GeSi$_7$Ta$_4$ in P6$_2$22 was studied in r2SCAN, where its spin polarisation of the current, negative for the minority spin equals 0.00 %, its lowest plasma frequency of any direction equals 2.95 eV, its highest plasma frequency of any direction equals 3.44 eV, its resistivity times mean free path equals 23.5 10⁻¹⁶ Ω m², its resistivity times mean free path, along the best axis equals 21.1 10⁻¹⁶ Ω m² and its resistivity times mean free path, along the worst axis equals 30.8 10⁻¹⁶ Ω m².

Within r2SCAN, rock-salt CsH is found to have a density of 3.42 g/cm³, an energy above competing phases of -69 meV/atom and a cohesive energy of 1.77 eV/atom. Measurements on it find a density of 3.4 g/cm³ (298 K) and a cohesive energy of 82 kcal/mol.

aluminum rhodium oxide (Al$_4$Rh$_2$O$_9$) in C2/m was studied in HSE06, where its calculated least direct gap equals 3.96 eV, its calculated band gap with spin-orbit coupling equals 3.82 eV, its density equals 5.38 g/cm³ and its energy above competing phases equals 26 meV/atom.

Within r2SCAN, cesium lead germanide (Cs$_2$PbGe) in P-42c (temperature: 300) is found to have a lattice thermal conductivity along c at 300 K by the Boltzmann equation in r2SCAN of 0.15 W/(m K).

Within PBEsol, with HSE06's band energies, AlCdCuTe$_4$Zn in I-4 (carriers: electrons) is found to have an electron mobility from full matrix elements, along the best axis of 1300 cm²/(V s), an electron mobility in the basal plane, where the crystal is tetragonal, trigonal or hexagonal of 1300 cm²/(V s), an electron mobility along c, where the crystal is tetragonal, trigonal or hexagonal of 1200 cm²/(V s), a weighted electron mobility, the mobility times the density-of-states mass to the power 3/2 of 58 cm²/(V s), a momentum relaxation time of electrons of 99 fs and a size of the Seebeck coefficient with 10¹⁸ electrons per cm³, by that model of 210 μV/K.

The (100) surface of AgZnBeAlSe4 in I-4 was studied in r2SCAN, where its surface energy equals 0.91 J/m2.

BeZrO3 in R-3c was studied in r2SCAN, where its bulk modulus equals 212 GPa.

Within r2SCAN, the (0001) surface of magnesium palladium oxide (MgPd$_3$O$_7$) in R-3 is found to have an ionization energy of 7.85 eV.

The (100) surface of SnONH in Pnma was studied in r²SCAN+rVV10, where its surface energy equals 1.05 J/m2.

N$_2$SiTi$_3$ in P6$_3$/mmc was studied in r2SCAN, where its bulk modulus equals 219 GPa.

iron aluminum fluoride (FeAlF$_6$) in R-3 was studied in r²SCAN+U, where its formation energy equals -3.25 eV/atom.

Within the Bethe-Salpeter equation (on r²SCAN's bands), lutetium copper oxide (LuCuO$_2$) in R-3m is found to have a binding energy of the lowest singlet exciton by the Bethe-Salpeter equation of 0.649 eV, a height of the first bright exciton above the lowest singlet of 169 meV, a separation of the lowest singlet from the first that isn't dark of 169 meV, a total oscillator strength of the first bright exciton of 9.24 per nm³, a best-polarised oscillator strength of the first bright exciton of 13.9 per nm³ and a height of the lowest singlet exciton above the lowest triplet of 353.9 meV.

PbSb2O6-type SrSb2O6 in P-31m was studied in HSE06, where its net magnetic moment equals 0.00 μB/atom.

tantalum carbide (TaC) in P6$_3$/mmc was studied in r²SCAN+rVV10, where its volume equals 11.0 Å³/atom. Experiment gives TaC (Fm-3m) a volume of 11.04 Å³/atom (diffraction).

Within r2SCAN, BaISi in I-4 is found to have a net magnetic moment of 0.00 μB/atom.

Within r²SCAN+rVV10, magnesium telluride (MgTe) in P6$_4$22 is found to have a bulk modulus of 43 GPa.

Cu$_2$SiTe$_3$ in Cc was studied in r²SCAN's bands fitted to HSE06's (with spin-orbit coupling), where its band gap of the bands used, in HSE06 with spin-orbit coupling equals 0.68 eV.

sodium tin phosphide (NaSnP) in P6$_3$mc was studied in r²SCAN+rVV10, where its shear modulus equals 23 GPa and its Young's modulus equals 57 GPa.

Within r2SCAN, copper tin oxide (Cu$_2$SnO$_3$) in P-1 is found to have a net magnetic moment of 0.00 μB/atom.

barium nickel tungsten oxide (Ba$_2$NiWO$_6$) in Fm-3m was studied in derived from displacements and Berry phases for the dielectric response (r²SCAN+U), where its lowest polar vibration equals 137 cm⁻¹.

Within r²SCAN+rVV10, bismuth indium sulfide (BiInS$_2$) in Cmcm is found to have a shear modulus of 18 GPa and a Young's modulus of 49 GPa.

Within r²SCAN+rVV10, tantalum arsenide (Ta$_9$As) in Cmcm is found to have a net magnetic moment of 0.00 μB/atom.

Within PBEsol, Sc$_3$Rh$_4$Al intermetallic in P4/mmm is found to have a density of 7.75 g/cm³, an energy above competing phases of 20 meV/atom and a states at Fermi level of 0.27 per eV per atom.

tantalum oxide (Ta$_2$O$_5$) in C2/m was studied in HSE06, where its calculated band gap equals 3.88 eV. In the lab, Ta2O5 (phase not stated) shows a band gap of 3.9 eV.

The (11-20) surface of hafnium tantalum nitride (HfTa$_3$N$_4$) in P-6m2 was studied in r2SCAN, where its surface energy equals 2.80 J/m2.

Within r2SCAN, the (001) surface of mercury beryllium sulfide (Hg$_3$BeS$_4$) in I-42m is found to have an ionization energy of 5.78 eV.

bismuth antimonide (Bi$_2$Sb) in I4/mmm was studied in r²SCAN+rVV10, where its formation energy equals 0.04 eV/atom.

Within r2SCAN, tungsten technetium germanide (W$_2$Tc$_5$Ge$_2$) in I4mm is found to have a density of 12.77 g/cm³, an energy above competing phases of 51 meV/atom, a cohesive energy of 6.15 eV/atom and a states at Fermi level of 0.52 per eV per atom.

scandium sulfide (Sc$_3$S$_4$) in C2/m was studied in r2SCAN, where its calculated band gap equals 0.00 eV.

bismuth oxide (Bi$_2$O$_3$) in Iba2 was studied in r2SCAN, where its electronic permittivity by r2SCAN equals 5.60.

Within r2SCAN, sodium tantalum selenide (NaTaSe$_2$) in P6$_3$/mmc (temperature: 300) is found to have a lattice thermal conductivity along c at 300 K by the Boltzmann equation in r2SCAN of 3.19 W/(m K).

HfLi$_2$MgNb$_2$O$_{18}$W$_3$ in P3 was studied in r2SCAN, where its electronic permittivity equals 4.89, its lowest optical vibration at Γ equals 67 cm⁻¹, its highest vibration at Γ, with the longitudinal shift equals 985 cm⁻¹ and its mean frequency of the polar vibrations equals 163 cm⁻¹.